Ga4TeSeS2 in Fmm2 by DFT (r2SCAN) -> mean atomic volume 24.6 Å³ per atom
TiW in Cmmm by PET-MAD-S 1.6 (machine-learned potential) -> mean atomic volume 16.1 Å³ per atom
In2Ga2SeTe3 in Fmm2 by DFT-PBEsol -> mean atomic volume 27.4 Å³ per atom
CsBr2F in P4/mmm by DFT (LDA) -> mean atomic volume 29.9 Å³ per atom
CdI2-type HfS2 by rev-vdW-DF2 -> mean atomic volume 22.0 Å³ per atom
GaAlNP in Pmm2, (001) in-plane biaxial strain of -2% by r2SCAN+D3(BJ) -> mean atomic volume 14.7 Å³ per atom
ordered Ga0.25Al0.75As in P-3m1, (11-20) in-plane biaxial strain of -1.2% by GFN1-xTB (tight binding) (remark: doubtful: it relaxed to a cell whose proportions differ from the given one's by over 8%) -> mean atomic volume 17.3 Å³ per atom
HfTe2 in P-3m1 by PBE+D3(BJ) -> mean atomic volume 28.4 Å³ per atom
GaN, (0001) in-plane biaxial strain of +3% by DFT (r2SCAN) -> mean atomic volume 12.0 Å³ per atom [observed: unstrained GaN (P63mc): volume 11.52 Å³/atom (diffraction)]
Au4Pb2P3Sb in Cm, +1% axial strain in the [100] direction by DFT-PBEsol -> mean atomic volume 22.8 Å³ per atom
GaAlO3 in R-3, +1.2% biaxial strain in the (10-10) plane by MACE-MPA-0 (machine-learned potential) -> mean atomic volume 9.5 Å³ per atom
Ag3Cd in P6_3/mmc, +1.5% axial strain in the [0001] direction by DFT-PBEsol -> mean atomic volume 17.5 Å³ per atom
LaAs in P6_3/mmc, under 1 GPa pressure by MACE-MPA-0 (machine-learned potential) -> mean atomic volume 29.5 Å³ per atom [observed: LaAs (Fm-3m) at ambient pressure: volume 29.09 Å³/atom (diffraction)]
Ti3Al5 in Pmmm by DFT-PBEsol -> mean atomic volume 15.6 Å³ per atom
SnSe2 in Ibam, +0.5% axial strain in the [100] direction by PBE+D3(BJ) -> mean atomic volume 31.6 Å³ per atom [observed: unstrained SnSe2 (P-3m1): volume 25.73 Å³/atom (diffraction)]
ordered CdS0.5Se0.5 in P-4m2, (001) in-plane biaxial strain of +1.5% by DFT-PBEsol -> mean atomic volume 26.7 Å³ per atom
BaFe2PAs in I4mm, (110) in-plane biaxial strain of -1.5% by DFT-PBEsol -> mean atomic volume 17.6 Å³ per atom
CrVAs2Cl2 in P-6m2, -1% axial strain in the [11-20] direction by rev-vdW-DF2 (remark: doubtful) -> mean atomic volume 17.8 Å³ per atom
KSbSe2 in P2/c by DFT-PBE -> mean atomic volume 34.6 Å³ per atom [observed: KSbSe2 (P-1): volume 30.48 Å³/atom (diffraction)]
SiC in P6_3/mmc by GFN1-xTB (tight binding) -> mean atomic volume 15.5 Å³ per atom [observed: SiC (R3m): volume 10.36 Å³/atom (diffraction)]
K3Ag3Bi2 in P-6m2 by DFT (LDA) -> mean atomic volume 28.1 Å³ per atom
V2O5 in I4/mmm, at 5 GPa by SevenNet-l3i5 (machine-learned potential) -> mean atomic volume 15.5 Å³ per atom [observed: V2O5 (Pmmn) at ambient pressure: volume 12.65 Å³/atom (diffraction)]
MgSiSb2 in R3m by DFT-PBEsol -> mean atomic volume 30.4 Å³ per atom
cubic PbTiO3 in Pm-3m by DFT-PBEsol -> mean atomic volume 12.1 Å³ per atom [observed: PbTiO3 (P4mm): volume 12.63 Å³/atom (diffraction)]
Sn2AsF in Pmn21, at 1.5 GPa by rev-vdW-DF2 -> mean atomic volume 24.1 Å³ per atom
MgCoGeO4 in Imma by MACE-MPA-0 (machine-learned potential) -> mean atomic volume 10.8 Å³ per atom
Li2SrSiO4 in P3_121 by MACE-MPA-0 (machine-learned potential) -> mean atomic volume 11.7 Å³ per atom
LiPCrO4 in Pnma by PBE+U -> mean atomic volume 11.1 Å³ per atom
CoAg in P-6m2 by RPBE -> mean atomic volume 15.3 Å³ per atom
InScO3 in R32 by PET-OMat-S (machine-learned potential) -> mean atomic volume 12.6 Å³ per atom
TaWMoN3 in R3, (0001) in-plane biaxial strain of -1.5% by DFT-PBE -> mean atomic volume 10.3 Å³ per atom
SrPbTi2O6 in Pmm2 by CHGNet 0.3.0 (machine-learned potential) -> mean atomic volume 13.0 Å³ per atom